Calculated properties

Q: What does LDA give for InGaAsSb [P4/mmm] (at 0.5 GPa)?
A: The cell volume per atom is 22.3 A^3/atom.

Task: estimate the HSE12s+SOC result for Ta2AlC MAX phase (under 10 GPa).
Answer: cell volume per atom 13.6 A^3/atom

Task: estimate the rSCAN result for Nb2NiAl3 [P6_3/mmc, No. 194] (remark: doubtful: it includes the strain energy of another functional's geometry).
Answer: enthalpy of formation -0.58 eV atom⁻¹

Q: What does BEEF-vdW give for HfTa2VC3 [R3m] (-1% biaxial strain in the (0001) plane)?
A: The cell volume per atom is 12.1 A^3/atom.

Q: What does HISS+SOC give for BTO (BaTiO3) [Amm2, No. 38] ([001], [010] shear strain component = +3.6%) (remark: doubtful)?
A: The directionally averaged hole effective mass (harmonic mean) is 1.169 m₀.

Q: What does LDA give for C5H5BrClN [Pca2_1, No. 29] (under 1.5 GPa)?
A: The conduction-band effective mass is 2.68 m₀.

Q: What does vdW-DF2 give for Cs3Rb3Bi2 [P3m1] (-1.6% biaxial strain in the (0001) plane)?
A: The electronic DOS in a window of about ±0.2 eV centered on the Fermi energy is 0.632 states/eV per atom.

Q: What does r2SCAN give for trirutile Ta2VO6 (remark: not the ground state)?
A: The c44 is 85.95 GPa, the maximum local spin moment is 2.214 Bohr magnetons, the VRH Poisson's ratio is 0.305, the aggregate compressional wave velocity VP is 6.439 km/s, the polycrystalline transverse sound velocity is 3.412 km/s and the Debye temperature from elastic wave velocities is 502.7 K.

Q: What does r2SCAN give for Mg7In [P-6m2, No. 187]?
A: The unit cell dimension a is 6.332 Å, the c is 5.145 Å, the calculated density is 2.648 g/cm³ and the mean distance to the closest neighbouring atom is 3.150 Å.

Q: What does HSEsol give for TiZrCr [Imma, No. 74]?
A: The cell volume per atom is 16.3 A^3/atom.

Q: What does PBEsol give for FeIrSe3 [Cmc2_1, No. 36]?
A: The calculated density is 9.630 g/cm³, the mean distance to the closest neighbouring atom is 2.363 Å, the unit cell dimension a is 3.546 Å, the cell length b is 19.03 Å, the c is 4.957 Å and the avg. NN distance at the Ir site (7 neighbors) is 2.547 Å.

Q: What does BEEF-vdW give for Ta2RhAuCo2Cd2 [P-4m2, No. 115] (+1% (110) biaxial strain)?
A: The electronic DOS in a window of about ±0.4 eV centered on the Fermi energy is 0.602 states/eV per atom, the spin polarisation near the Fermi level is 1.32 % and the maximum local spin moment is 1.123 Bohr magnetons.

Q: What does EAM (force field) give for NiPt2Cu4 [R3m, No. 160] (remark: without LO-TO splitting)?
A: The highest optical phonon frequency at Γ is 272 cm^-1.

Q: What does PBEsol give for Pb3O4 [P42/mbc] (+2% biaxial strain in the (100) plane)?
A: The theoretical bandgap energy is 1.13 eV.
When unstrained Pb3O4 (red lead, P42/mbc) is measured, the band gap is 2.25 eV.

Task: estimate the PBEsol result for AlB4NP4 [R3m].
Answer: cell volume per atom 11.6 A^3/atom

Q: What does HSE06 give for GeTeF6 [R-3, No. 148] (under 5 GPa)?
A: The theoretical direct band gap is 3.605 eV and the directionally averaged hole effective mass (harmonic mean) is 0.483 m₀.

Q: What does PBEsol give for BaLuCuFeO5 [P4mm] (+0.75% uniaxial strain along [110]) (remark: not the ground state)?
A: The cell volume per atom is 12.2 A^3/atom.
As measured, unstrained BaLuCuFeO5 (P4mm) has a volume of 12.58 Å³/atom (diffraction).

Q: What does SCAN give for Ti2Pt2S3Se5 [Pm, No. 6]?
A: The strong-absorption onset (α = 10 μm⁻¹) is 1.201 eV, the reflectivity at 589 nm is 43.49 %, the n at 589 nm is 3.678, the absorption index k at 589 nm is 2.038, the n at 193 nm is 1.911 and the absorption index k at 193 nm is 1.382.

Task: estimate the MACE-MPA-0 (machine-learned potential) result for BaVMnP2 [C2, No. 5].
Answer: polycrystalline transverse sound velocity 2.720 km/s and Debye temperature from elastic wave velocities 332.7 K

Q: What does HSE06 give for CaLa2Nb2O9 [I4/mmm, No. 139]?
A: The calculated density is 5.587 g/cm³, the mean distance to the closest neighbouring atom is 2.098 Å, the unit cell dimension a is 3.919 Å, the c is 25.07 Å and the avg. NN distance at the Ca site (12 neighbors) is 2.718 Å.

Q: What does HSE06 give for Cd5S3Te2 [Imm2, No. 44] (-0.75% (010) biaxial strain)?
A: The theoretical direct band gap is 1.107 eV, the E(ε) − E(0) is 1.279 meV atom⁻¹ and the average in-plane stress (tensile positive) is -0.618 GPa.

Q: What does PBEsol give for Ba6NiMn [P-31c] (remark: not the ground state)?
A: The compression modulus is 11 GPa.

Q: What does HSE06 give for LiAuF2 [R-3m, No. 166]?
A: The cell volume per atom is 12.3 A^3/atom.

Q: What does r2SCAN give for Ba3Li3CdAu4 [Cm]?
A: The electronic DOS in a window of about ±0.4 eV centered on the Fermi energy is 0.495 states/eV per atom.

Task: estimate the LAK result for Mn4NiIn5 [P4/mmm, No. 123].
Answer: magnetization M 1.50 μ_B/atom

Q: What does DD-RSH-CAM give for rhombohedral aluminum carbide [R-3m, No. 166] ([0001], [11-20] shear strain component = +3.38%)?
A: The theoretical bandgap energy is 2.23 eV.
In the lab, unstrained Al4C3 (R-3m) shows a band gap of 2.3 eV (single crystal, optical absorption).

Q: What does HSE12s+SOC give for CeAsSb [P4/nmm, No. 129]?
A: The cell volume per atom is 24.5 A^3/atom.

Q: What does r2SCAN give for CoCu3Al6 [P3m1, No. 156]?
A: The cell volume per atom is 14.2 A^3/atom.

Q: What does HSE06 give for Cs2NaNF6 [Fm-3m]?
A: The theoretical direct band gap is 4.300 eV.

Q: What does LMBJ give for CsRbCdFeH6 [P3m1, No. 156] (using the CsRbMgFeH6 cell parameters)?
A: The conduction-band effective mass is 1.78 m₀.

Task: estimate the vdW-DF-C09 result for CSe2 [P63/mmc].
Answer: electronic DOS in a window of about ±0.2 eV centered on the Fermi energy 0.621 states/eV per atom

Q: What does r2SCAN give for Zr5TaRu8Ga2 [P2/m]?
A: The cell volume per atom is 16.1 A^3/atom.